Simulation summary

| compound | symmetry | case | functional | remark | result | observed |
|---|---|---|---|---|---|---|
| La<sub>2</sub>Pt<sub>3</sub>Cd<sub>3</sub> | Amm2, #38 | - | MACE-MPA-0 (machine-learned potential) | - | average volume per atom 24 Å³/atom | - |
| ScGaAlN<sub>3</sub> | P3m1, #156 | sheared by +1.8% between the [0001] and [11-20] axes | DFT-PBEsol | - | E(ε) − E(0) 1.157 meV/atom; tangential stress 2.130 GPa | - |
| PtCu<sub>6</sub>Al<sub>7</sub> | P2/m, #10 | - | DFT (LDA) | - | near-Fermi-level density of states (DOS, window half-width ≈ 0.4 eV) 0.280 states/eV per atom | - |
| Ni5Si | P-62m | +2.25% uniaxial strain along [11-20] | DFT-PBEsol | - | average volume per atom 10 Å³/atom | - |
| O'3-sodium nickelate | C2/m, #12 | (001) plane strained biaxially by +0.75% | DFT-r2SCAN | - | largest single-site spin moment (m<sub>max</sub>) 0.854 μB; E(ε) − E(0) 0.950 meV/atom; average of the two in-plane principal stresses (tension taken as positive) 2.230 GPa | unstrained NaNiO2 (monoclinic Jahn-Teller distorted layered structure, C2/m): ordered moment 1 μB (powder, for Ni, neutron diffraction) |
| ordered Ge<sub>0.5</sub>Sn<sub>0.5</sub>STe | P-3m1, #164 | - | DFT-PBEsol | - | optical reflectance for 589 nm light 43.92 %; refractive index at 589 nm 2.607; imaginary part of the refractive index at 589 nm 2.364; refractive index at 193 nm 1.146; imaginary part of the refractive index at 193 nm 2.246 | - |
| Si<sub>6</sub>H<sub>14</sub>O<sub>5</sub> | C2, #5 | pressurized to 3 GPa | r2SCAN+D3(BJ) | doubtful | harmonic mean of the directional hole effective masses 1.944 m_e | - |
| Ca<sub>2</sub>CuF<sub>8</sub> | C2/m, #12 | - | DFT-r2SCAN | - | shortest Ca–neighbor distance in the first coordination shell 2.243 Å; largest Ca–ligand distance in the first coordination shell 2.468 Å | - |
| PdCo<sub>6</sub> | C2/m, #12 | - | DFT-r2SCAN | - | average volume per atom 11 Å³/atom | - |
| Mn<sub>3</sub>CoFe<sub>6</sub>Ni<sub>6</sub> | I4mm, #107 | +3% uniaxial deformation along [001] | MACE-MPA-0 (machine-learned potential) | - | average volume per atom 12 Å³/atom | - |
| AgCu5 | P-62m | - | BLYP | - | K<sub>0</sub> 123 GPa | - |
| Mn<sub>3</sub>CuPtNi<sub>7</sub> | Pmmm, #47 | - | PBEsol+DMFT | - | largest paramagnetic-state d-shell local moment at long times 3.511 μB; largest instantaneous d-shell moment m<sub>inst</sub> 3.676 μB | - |
| Ti<sub>2</sub>W<sub>5</sub> | Fmmm, #69 | (001) plane strained biaxially by -0.75% | DFT-r2SCAN | - | near-Fermi-level density of states (DOS, window half-width ≈ 0.2 eV) 0.843 states/eV per atom; E(ε) − E(0) 2.826 meV/atom; average of the two in-plane principal stresses (tension taken as positive) -3.504 GPa | - |
| Hf<sub>4</sub>Co<sub>2</sub>NiPt | Pm, #6 | pressurized to 20 GPa | DFT-r2SCAN | - | largest Ni–ligand distance in the first coordination shell 2.656 Å; ΔV/V -9.135 % | - |
| MgBeZn<sub>4</sub>S<sub>6</sub> | Cm, #8 | +1% uniaxial deformation along [100] | G0W0+BSE | - | n at 589 nm including e–h interaction 2.410 | - |
| TaRu | P4/mmm, #123 | (100) plane strained biaxially by -0.5% | TPSS | - | average volume per atom 16 Å³/atom | unstrained TaRu (P4/mmm): volume 15.79 Å³/atom (diffraction) |
| C<sub>16</sub>H<sub>10</sub>ZnN<sub>4</sub>O<sub>2</sub> | P-1, #2 | +1.2% uniaxial deformation along [100] | r2SCAN+D3(BJ) | doubtful: the cell isn't fully relaxed | average volume per atom 10 Å³/atom | - |
| C<sub>12</sub>H<sub>14</sub>Cl<sub>2</sub>P<sub>2</sub>O<sub>8</sub> | P-1, #2 | - | HSE06+D3(BJ) | doubtful | harmonic mean of the directional hole effective masses 3.599 m_e | - |
| Mg4STe3 | R3m | - | DFT (LDA) | - | average volume per atom 30 Å³/atom | - |
| CuAgCdSiSe2Te2 | Ama2 | - | r2SCAN+D3(BJ) | doubtful: it includes the strain energy of another functional's geometry | E<sub>form</sub> -0.3 eV per atom | - |
| Ba4BiTe2Br | I4/mmm | - | DFT-HSE06 | - | K<sub>0</sub> 26 GPa | - |
| dicobalt silicide | P-62m, #189 | - | DFT (LDA) | - | near-Fermi-level density of states (DOS, window half-width ≈ 0.2 eV) 1.413 states/eV per atom; electron spin polarization in an energy window around E<sub>F</sub> -44.99 %; largest single-site spin moment (m<sub>max</sub>) 0.657 μB | - |
| Y<sub>3</sub>O<sub>4</sub>Br | P4/mmm, #123 | - | MACE-MPA-0 (machine-learned potential) | - | frequency of the lowest Γ-point optical mode (negative values denote imaginary frequencies) -37.28 1/cm | - |
| CuLaOTe | P4/nmm, #129 | lattice fixed to that of CuInOTe | DFT-HSE06 | - | computed band-gap energy 2.0 eV | unstrained CuLaOTe (P4/nmm): band gap 2.31 eV (298 K, bulk) |